{"formula": "PtAl4Si (platinum aluminum silicide)", "sg": "No. 166", "xc": "GGA-PBEsol", "cell volume per atom [Å³ per atom]": 17.5}
{"formula": "intermetallic BaZnIn", "sg": "No. 12", "xc": "HISS", "cell volume per atom [Å³ per atom]": 30.1}
{"formula": "W2B", "sg": "I4/mcm", "experiment": "volume = 12.26 Å³/atom (diffraction)", "xc": "PET-OMat-S (machine-learned potential)", "cell volume per atom [Å³ per atom]": 12.4}
{"formula": "intermetallic WZnAl2", "sg": "No. 119", "case": "(001)-plane biaxial strain: +1%", "xc": "GGA-PBEsol", "cell volume per atom [Å³ per atom]": 14.6}
{"formula": "Cu3GeN", "sg": "Pm-3m", "xc": "MS2", "cell volume per atom [Å³ per atom]": 12.3}
{"formula": "intermetallic VW3", "sg": "No. 71", "xc": "SevenNet-0 (machine-learned potential)", "cell volume per atom [Å³ per atom]": 15.6}
{"formula": "Y2ZrP3 (yttrium zirconium phosphide)", "sg": "No. 139", "case": "(001)-plane biaxial strain: +1%", "xc": "PET-OMat-S (machine-learned potential)", "cell volume per atom [Å³ per atom]": 21.5}
{"formula": "intermetallic YLi4Ag", "sg": "No. 216", "xc": "r2SCAN+D3(BJ)", "cell volume per atom [Å³ per atom]": 18.0}
{"formula": "MoP2", "sg": "Cmc21", "case": "-1% biaxial strain in the (100) plane", "xc": "PET-MAD-S 1.6 (machine-learned potential)", "cell volume per atom [Å³ per atom]": 14.6}
{"formula": "Cs2TaSCl5", "sg": "No. 107", "xc": "rev-vdW-DF2", "cell volume per atom [Å³ per atom]": 30.1}
{"formula": "Zn4SSe2Te", "sg": "No. 25", "xc": "r²SCAN", "cell volume per atom [Å³ per atom]": 23.2}
{"formula": "CaGe4O9", "sg": "No. 5", "case": "(010)-plane biaxial strain: +0.5%", "xc": "rigid-ion Morse (force field)", "cell volume per atom [Å³ per atom]": 12.9}
{"formula": "intermetallic VGa", "sg": "No. 11", "xc": "GGA-PBEsol", "cell volume per atom [Å³ per atom]": 13.6}
{"formula": "NiCu2Pt", "sg": "P4/mmm", "xc": "PET-OMAD-S (machine-learned potential)", "cell volume per atom [Å³ per atom]": 12.1}
{"formula": "intermetallic Rh5Ni", "sg": "No. 123", "case": "at a pressure of 4 GPa", "xc": "r2SCAN+rVV10", "cell volume per atom [Å³ per atom]": 12.9}
{"formula": "CsK2Tl2H5 (cesium potassium thallium hydride)", "sg": "No. 12", "xc": "SevenNet-l3i5 (machine-learned potential)", "remark": "doubtful: it relaxed to a cell whose proportions differ from the given one's by over 8%", "cell volume per atom [Å³ per atom]": 23.1}
{"formula": "intermetallic LaZnGa", "sg": "No. 44", "xc": "PET-OMat-S (machine-learned potential)", "cell volume per atom [Å³ per atom]": 22.8}
{"formula": "GaAl2As3 (gallium aluminum arsenide)", "sg": "No. 157", "xc": "PET-MAD-S 1.6 (machine-learned potential)", "cell volume per atom [Å³ per atom]": 22.9}
{"formula": "intermetallic Hf4RuAl", "sg": "No. 97", "xc": "PET-OMat-S (machine-learned potential)", "cell volume per atom [Å³ per atom]": 19.7}
{"formula": "Sc2SiO5", "sg": "No. 141", "xc": "GGA-PBEsol", "cell volume per atom [Å³ per atom]": 12.3}
{"formula": "RbInS2", "sg": "I4/mcm", "experiment": "RbInS2 (C2/c): volume = 29.33 Å³/atom (diffraction)", "xc": "PET-OMAD-S (machine-learned potential)", "cell volume per atom [Å³ per atom]": 26.7}
{"formula": "Ti2BN", "sg": "No. 63", "xc": "HSE", "cell volume per atom [Å³ per atom]": 9.9}
{"formula": "intermetallic AgAu", "sg": "No. 51", "xc": "PET-OMAD-S (machine-learned potential)", "cell volume per atom [Å³ per atom]": 16.8}
{"formula": "VBrCl", "sg": "P3m1", "xc": "r2SCAN+D3(BJ)", "remark": "not the ground state", "cell volume per atom [Å³ per atom]": 23.5}